DFT results

a •Si≡Si_3 centre near the interface of Si(001)/SiO2/HfO2 (0.6 Å into the Si from interface 4, the lower (001) face of Si against SiO2, total charge 0, reaction: Si-H + H2O → Si-OH + H2) was studied in HISS (remark: one path at one site in one model; an end point may not be fully relaxed; the path dips below its start; the products have a lower arrangement; not checked against measurements), where its energy change of the reaction (products minus reactants) equals -0.09 eV.
Within DFT (r2SCAN), C49 hafnium disilicide is found to have an a of 3.6561 Å, a lattice constant b of 14.5896 Å and a length of lattice vector c of 3.6414 Å. In experiments on it, a = 3.672, b = 14.57, c = 3.641 Å (diffraction, on the paper's own axes).